Computed values

rhombohedral GaSiSe (space group R3̄m) was studied in r²SCAN+rVV10, where its volume equals 23.2 Å³/atom.
tetragonal tantalum borate (TaBO₄) (space group I4₁/amd) was studied in GGA-PBE, where its volume equals 9.1 Å³/atom. Measurements on TaBO4 (I41/amd) find a volume of 8.82 Å³/atom (diffraction).
rhombohedral Cu₂B₂S₃ (space group R3̄c) was studied in GGA-PBE, where its volume equals 13.0 Å³/atom.
hexagonal NiTa₃S₆ (space group P6₃22) was studied in r²SCAN, where its volume equals 17.3 Å³/atom.
rhombohedral europium oxyhydroxide (EuO(OH)) (space group R3̄m) was studied in r²SCAN, where its volume equals 13.2 Å³/atom.
Within r²SCAN, tetragonal Na₈UP (space group P4/nmm) is found to have a volume of 35.2 Å³/atom.
rhombohedral LiDyS₂ (space group R3̄m) was studied in r²SCAN, where its volume equals 20.5 Å³/atom.
Within r²SCAN+rVV10, tetragonal SrBiO₂I (space group I4mm) is found to have a volume of 22.5 Å³/atom. Experimentally, SrBiO2I (Cmcm) has a volume of 22.80 Å³/atom (diffraction).
Li4YNiSi3 (space group P4/nmm) was studied in GGA-PBE, where its volume equals 15.6 Å³/atom.
Within GGA-PBE, trigonal Ru₈H₃ (space group P3̄m1) (no spin) is found to have a volume of 10.6 Å³/atom.
monoclinic NaLiTiO₃ (space group C2/m) was studied in HSE, where its volume equals 10.0 Å³/atom.
Within r²SCAN+rVV10, orthorhombic Rb₅K₂Te₃ (space group Cmcm) is found to have a volume of 52.1 Å³/atom.
trigonal MnRuAl (space group P3m1) was studied in GGA-PBE, where its volume equals 13.3 Å³/atom.
Within GGA-PBE, trigonal V₃HC₂O₂ (space group P3̄m1) is found to have a volume of 8.7 Å³/atom.
orthorhombic La₂GeI₂ (space group Pmmn) was studied in r²SCAN+rVV10, where its volume equals 37.6 Å³/atom. In the lab, La2GeI2 (P-3m1) shows a volume of 37.29 Å³/atom (diffraction).
Within GGA-PBE, TmScO3 (space group Pnma) is found to have a volume of 12.2 Å³/atom.